Calculated properties

compound & symmetry & case & measured & method & remark & result \\
\hline
hexagonal LiPt intermetallic & No. 187 & (0001) surface & - & r2SCAN & - & surface energy per unit area 1.24 J/m2 \\
rhombohedral sodium aluminum bromide Na$_3$AlBr$_6$ & No. 146 & - & - & r2SCAN+rVV10 & - & calculated direct gap E$_g$^dir 4.20 eV \\
CsPt2Zn & P63/mmc & - & - & PBE & - & ρ$_{calc}$ 8.47 g cm⁻³; energy relative to competing phases 6 meV/atom; cohesive energy 3.53 eV/atom; DOS at E$_F$ 0.73 per eV per atom \\
KBiF₄ & I4₁/amd & - & - & r2SCAN & - & ρ$_{calc}$ 5.51 g cm⁻³; energy relative to competing phases 29 meV/atom \\
Li₂PtCl₆ & R-3 & - & - & HSE06+D3 & - & magnetic moment 0.00 μ_B/atom \\
rhombohedral sodium hafnium bromide Na$_2$HfBr$_6$ & No. 148 & - & - & HSE06 & - & calculated band gap E$_g$ 4.40 eV \\
KNaGdTaO5 & P4/nmm & interstitial O & - & r2SCAN & - & binding energy of a single interstitial O atom -0.55 eV; relaxation volume of one O interstitial 9.3 Å^3; total magnetic moment of the cell with one extra O atom relative to the pristine cell 0.00 Bohr magnetons \\
Si: the Si(001) surface with 3 P and 3 H added, and 2 Si removed, structure bd3f89 & - & - & - & our DFT code (PBEsol) & - & energy difference ΔE with respect to the starting configuration -3.21 eV \\
Br|Ge4Si2|Br at −3% strain with 12×10¹² electrons per cm² & - & - & - & r2SCAN & - & electric-field-induced band gap shift 193 meV; capacitance-equivalent thickness t$_{CET}$ 1.66 nm \\
WC/HfO$_2$/SiO$_2$ stack (t_HfO$_2$ = 2.1 nm, t_SiO$_2$ = 0.5 nm) with 1 cap-plane Sc and 3 oxygen-plane C atoms & - & - & - & PBEsol interface line-up with HSE06 oxide band edges & - & effective metal work function 4.73 eV \\
MoC-gated HfO$_2$/SiO$_2$ stack (t_HfO$_2$ = 2.2 nm, t_SiO$_2$ = 1 nm) with 2 cap-plane La and 4 contact-plane Ti atoms & - & - & - & PBE & - & work of separation (WoS) 5.35 J/m2 \\
β-gallium sesquioxide & - & - & electron mass = 0.28 m_e (β) & r2SCAN+rVV10 & - & electron DOS mass 0.26 m0; m*$_e$ along the lightest axis 0.26 m0; electron effective mass in the heaviest direction 0.27 m0; interband spacing to the next-higher band at the electron band edge 3.37 eV; hole density-of-states effective mass 7.15 m0; hole effective mass in the lightest direction 2.30 m0 \\
hexagonal Rh$_2$Pt$_3$Ga intermetallic & No. 193 & - & - & PBEsol & - & ΔE$_f$ -0.21 eV/atom \\
monoclinic thallium aluminum fluoride TlAlF$_6$ & No. 14 & - & - & r2SCAN+rVV10 & - & calculated band gap E$_g$ 3.94 eV \\
orthorhombic strontium nickel silicide SrNiSi & No. 62 & (201) surface, no spin & - & r2SCAN & - & surface energy per unit area 0.80 J/m2 \\
MoS2: monolayer MoS2 with 1 C and 1 H added, and 3 S removed, structure 4fae08 & - & - & - & our DFT code (PBEsol) & - & energy difference ΔE with respect to the starting configuration 0.60 eV \\
vacancy-ordered double perovskite rubidium hexabromotellurate(IV) & - & H interstitial & - & r2SCAN+rVV10, against HSE06's band edges & - & donor CTL below the CB minimum 0.93 eV; acceptor transition level relative to the valence band maximum 2.14 eV; depth ΔE of the deepest defect level from the closer of E$_c$ and E$_v$ 0.93 eV \\
trigonal dicesium oxide & No. 164 & - & Cs2O (R-3m): smallest direct gap = 2.2 eV (powder, 4.2 K, optical absorption); Cs2O (hexagonal, R-3m): density = 4.65 g/cm³ (298 K) & HSE06+D3 & - & calculated direct gap E$_g$^dir 3.09 eV; ρ$_{calc}$ 5.02 g cm⁻³; energy relative to competing phases -148 meV/atom \\
monoclinic Tl$_3$SbO$_3$ & No. 14 & - & - & r2SCAN & - & high-frequency dielectric constant ε$_∞$ (r2SCAN) 6.42 \\
orthorhombic yttrium iridium boride YIr$_2$B$_2$ & No. 70 & (111) surface & - & RPBE & - & final-state energy E$_{FS}$ for CH$_4$ dissociation (adjacent fragments, RPBE) 0.12 eV \\
CuScO$_2$ grown in a hydrogen ambient (10^−1.5 bar, 600 °C, anion share 0.2, Cu share 0.5) with Ca at a doping level of 10^18.3 cm⁻³ and given a post-growth anneal at 600 °C & - & - & - & VASP (PBEsol with hybrid band edges) & hydrogen from H2 or its compound with the anion, whichever gives it the lower chemical potential & log10 p (cm^-3) 17.48; log10 of the compensating charge concentration in cm⁻³ 16.86; solute supersaturation Δμ -0.0851 eV \\
PbGeTe2 & R3m & (10-11) surface & - & r2SCAN+rVV10 & - & surface energy per unit area 0.41 J/m2 \\
HfTa & Pm-3m & (110) surface & - & PBE & - & surface energy per unit area 1.77 J/m2 \\
ThRhGe & Pnma & (101) surface & - & r2SCAN & - & surface energy per unit area 1.10 J/m2 \\
tetragonal uranium tetroxide & No. 139 & - & - & r2SCAN+rVV10 & - & magnetic moment 0.00 μ_B/atom \\
impurity atom of strontium in the Ga$_{32}$In$_4$N$_{36}$ lattice & - & - & - & VASP (PBE+U) & - & defect level position above E$_v$ 0.9031 eV; hole capture barrier height 0.120 eV; log₁₀ of the hole capture constant c$_p$ -7.23 cm³/s; radiative capture coefficient C$_n$ 0.0645 10⁻¹³ cm³/s \\
monoclinic Pb$_2$HgO$_2$Cl$_2$ & No. 12 & - & - & r2SCAN+rVV10 & - & mean atomic volume 21.5 Å³/atom \\
Tm3Cu4Ge4 & Immm & (121) surface & - & r2SCAN & on (121), nearest to Ge and Tm & dissociation barrier of adsorbed NH$_3$ (r2SCAN) 1.17 eV; r2SCAN TS energy for NH$_3$ dissociation relative to the gas-phase molecule and clean surface -0.10 eV \\
tetragonal BaSc$_2$Cu$_3$ intermetallic & No. 139 & - & - & r2SCAN & - & ΔE$_f$ -0.04 eV/atom \\
cubic NaNi$_2$Ga intermetallic & No. 225 & - & - & r2SCAN & - & magnetic moment 0.09 μ_B/atom \\
UFe₂Ge₂ & I4/mmm & - & - & r2SCAN & - & ΔE$_f$ -0.27 eV/atom \\
orthorhombic gallium(III) arsenate & No. 65 & - & - & r2SCAN & - & magnetic moment 0.00 μ_B/atom \\